{"formula": "Ru6Ir", "sg": "P-3m1", "case": "at 6 GPa", "xc": "PBEsol", "volume change [%]": -1.612}
{"formula": "defect chalcopyrite mercury gallium sulfide", "case": "+1% uniaxial strain along [001]", "xc": "SCAN", "calculated Eg^dir [eV]": 2.086, "observed": "unstrained HgGa2S4 (thiogallate, I-4): smallest direct gap = 2.84 eV (300 K, optical)"}
{"formula": "Pt3Zn3Sn2", "sg": "P-6m2", "case": "+1.5% biaxial strain in the (0001) plane", "xc": "PBEsol", "energy relative to the unstrained structure [meV/atom]": 3.492, "direction-averaged in-plane stress σip (positive for tension) [GPa]": 2.071}
{"formula": "aluminium", "xc": "EAM (force field)", "polycrystalline P-wave velocity [km s⁻¹]": 6.359, "transverse wave speed cT in a polycrystalline solid [km s⁻¹]": 3.084, "Debye characteristic temperature from elastic data [K]": 404.4, "observed": "longitudinal speed of sound = 6320 m/s (acoustic wave velocities), transverse speed of sound = 3.08 km/s (polycrystal, 293 K), Debye temperature = 390 K (fcc, calorimetric)"}
{"formula": "cubic perovskite barium zirconium oxide", "case": "+1.2% uniaxial strain along [111]", "xc": "rigid-ion Morse (force field)", "remark": "without LO-TO splitting", "highest phonon wavenumber at q = 0 (without LO–TO splitting) [cm^-1]": 811, "observed": "unstrained BaZrO3 (cubic perovskite, Pm-3m): highest zone-centre phonon = 516 cm⁻¹ (single crystal, infrared reflectivity with Kramers-Kronig analysis)"}
{"formula": "lanthanum iron aluminum oxide La2FeAlO6", "sg": "#123", "xc": "PBEsol", "lattice parameter a [Å]": 3.775, "lattice parameter c [Å]": 7.610, "mass per unit volume [g/cc]": 6.992, "average nearest-neighbor distance [Å]": 2.041}
{"formula": "Fe-Mo compound Fe2Mo", "sg": "#194", "case": "+3% biaxial strain in the (10-10) plane", "xc": "PBEsol", "remark": "doubtful", "DOS within ~0.4 eV of EF [states/eV per atom]": 1.204, "spin polarization near the Fermi level [%]": 9.82, "maximum local spin moment [μ_B]": 1.260, "energy relative to the unstrained structure [meV/atom]": 29.58, "direction-averaged in-plane stress σip (positive for tension) [GPa]": 12.95}
{"formula": "zinc(II) chloride", "sg": "#136", "xc": "PBE", "calculated bandgap [eV]": 3.0}